Computed values

According to WC, rhombohedral MgSiO3 in R32 has a mean atomic volume of 8.8 Å^3/atom. When MgSiO3 (Pbca) is measured, the volume is 10.41 Å³/atom (diffraction).
According to DFT (PBEsol), rhombohedral WLa2S6 in R-3 (under an applied pressure of 1.5 GPa) has a mean atomic volume of 20.8 Å^3/atom.
At the DFT (PBEsol) level, tetragonal ScLaCdO4 in I4mm shows a mean atomic volume of 14.2 Å^3/atom.
According to DFT (PBEsol), rhombohedral ordered Na0.5Li0.5NbO3 in R3 (+3% isotropic strain within the (11-20) plane) has a mean atomic volume of 12.4 Å^3/atom.
According to DFT (r2SCAN), Nb2Si3C5 in R3m (at 6 GPa) has a mean atomic volume of 11.5 Å^3/atom.
At the AM05 level, InGa3As2Sb2 in P3m1 (+2.4% biaxial strain in the (0001) plane) shows a mean atomic volume of 28.6 Å^3/atom.
At the PET-MAD-S 1.6 (machine-learned potential) level, AgAu2 in Cmcm (+1% biaxial strain in the (001) plane) shows a mean atomic volume of 17.8 Å^3/atom.
At the MACE-MPA-0+D3(BJ) (machine-learned potential) level, tetragonal LiOH in P4/nmm (uniaxially strained by +0.75% along [100]) shows a mean atomic volume of 8.9 Å^3/atom. In experiments on unstrained LiOH (P4/nmm), the volume is 9.08 Å³/atom (diffraction).